Simulation summary

formula  symmetry  case  experimental value  functional  theoretical band gap [eV]
Cs2SnBr2I4  I4/mmm  (101) surface, 20.5 Å film  Cs2SnBr2I4 (alloy, Fm-3m): band gap 1.4 eV (film, from diffuse reflectance spectra)  vdW-DF2  0.35
intermetallic SrLa  -  (11-20) film, ~12 Å thick  -  revPBE  0.00
face-centered cubic Hf  -  -  Hf (phase not stated): band gap 0 eV (a metal, no gap)  rSCAN  0.00
aluminum gallium nitride (Al₅GaN₆)  P31m, trigonal  -  -  HSE06  5.19
vanadium oxide (VO₂)  -  (100) film, ~11 Å thick  -  vdW-DF2  0.00
molybdenum cobalt boride (MoCo₂B₄)  Immm, orthorhombic  (001) slab, 12.4 Å thick film  -  PBE  0.00
HfGeZrTiO₈  P2, monoclinic  -  -  HSE06  4.65
Sc3InN4  I4/mmm  -  -  HSE03  1.40